- B3Dy2Na3O9 (Amm2): r2SCAN volume 11.0 Å³ per atom
- Na4S3Se3Ti2 (P1): r2SCAN+rVV10 volume 21.7 Å³ per atom
- O3RbTa (R3m): r2SCAN volume 13.3 Å³ per atom; vs expt.: O3RbTa (C2/m): volume 16.53 Å³/atom (diffraction)
- Th3Pd5 (P-62m): r2SCAN volume 21.9 Å³ per atom; vs expt.: volume 21.57 Å³/atom (diffraction)
- CaGaLiN2 (P21/c): r2SCAN volume 11.7 Å³ per atom
- CsLaSe6 (P4/nbm): r2SCAN volume 31.2 Å³ per atom
- Al4CO4 (I-4): r2SCAN volume 11.7 Å³ per atom; vs expt.: Al4CO4 (Cmc21): volume 12.46 Å³/atom (diffraction)
- pyrite-type RuS2 (Pa-3): r2SCAN volume 14.9 Å³ per atom; vs expt.: volume 14.72 Å³/atom (diffraction)
- CuLiMoO4 (I-4): r2SCAN+D4 volume 13.1 Å³ per atom
- CRh6Sc2 (Fm-3m): r2SCAN+rVV10 volume 13.8 Å³ per atom
- CsLaO8W2 (I-4): r2SCAN volume 16.4 Å³ per atom
- Mg2N2Sr (P-3m1): HSE06 volume 14.2 Å³ per atom
- Ca2Pb5Sb (P4/mmm): r2SCAN volume 29.4 Å³ per atom
- Bi9In14K4 (R3m): r2SCAN+rVV10 volume 35.7 Å³ per atom
- Ca7Mg5O24Te4 (P1): r2SCAN volume 11.5 Å³ per atom
- OSeZr (P4/nmm): r2SCAN volume 15.0 Å³ per atom
- Ra2NiPt (P-3m1): r2SCAN volume 31.0 Å³ per atom
- Ra2Ba3Ge3 (Fmmm): r2SCAN volume 39.6 Å³ per atom
- Ga3Ir (P42/mnm): PBEsol volume 17.4 Å³ per atom
- ClO2Tl5 (Pm): HSE06 volume 27.4 Å³ per atom
- CuFSSr (Cmme): PBE volume 18.7 Å³ per atom; vs expt.: CuFSSr (P4/nmm): volume 16.94 Å³/atom (diffraction)
- O3STi2 (Cm): r2SCAN volume 14.3 Å³ per atom
- BaGeNNi (P4/nmm): r2SCAN volume 18.3 Å³ per atom
- Li3NiNCl (Imm2): r2SCAN volume 16.1 Å³ per atom
- BeLiN (P4/nmm): r2SCAN volume 7.2 Å³ per atom; vs expt.: BeLiN (P21/c): volume 8.58 Å³/atom (diffraction)
- C3ScTa2 (P-3m1): PBEsol volume 11.3 Å³ per atom
- Li2MgPb (Fm-3m): r2SCAN volume 19.3 Å³ per atom; vs expt.: volume 19.49 Å³/atom (diffraction)
- FI2In (I4/m): r2SCAN+rVV10 volume 44.0 Å³ per atom
- C10N20Sr4Zr3 (P2221): r2SCAN volume 16.4 Å³ per atom
- AgSnTe2Tl (C2/m): r2SCAN+rVV10 volume 29.4 Å³ per atom
- S6SbTa2Tc (Amm2): optB86b-vdW volume 19.3 Å³ per atom
- Tl3In5Se8 (P422): r2SCAN+rVV10 volume 27.7 Å³ per atom